Computed values

With r2SCAN, we obtain for SnBi2 (R-3m) an E$_f$ of 0.0 eV atom⁻¹. Calculations on Li7Sn3 (P21/m) with PBE yield an E$_f$ of -0.4 eV atom⁻¹. Calculations on AlVBO4 (Cmcm) with r2SCAN+U yield an E$_f$ of -2.7 eV atom⁻¹. Calculations on KBaYCl$_6$ (P$\bar{3}$1c, no. 163) with PBE yield an E$_f$ of -2.4 eV atom⁻¹. Calculations on LiMg$_2$Mn$_5$Ge$_4$ (P4mm, no. 99) with r2SCAN yield an E$_f$ of -0.2 eV atom⁻¹. With r2SCAN, we obtain for Co2NiBe2 (I4/mmm) an E$_f$ of -0.3 eV atom⁻¹. In the lab, FeO (Fm-3m) shows a formation enthalpy of -272 kJ/mol (powder, tabulated thermochemical value). With r2SCAN+U, we obtain for FeO (C2/m, no. 12) an E$_f$ of -1.3 eV atom⁻¹. Calculations on Zn$_3$Mn$_5$O$_8$ (C2, no. 5) with PBE yield an E$_f$ of -1.4 eV atom⁻¹.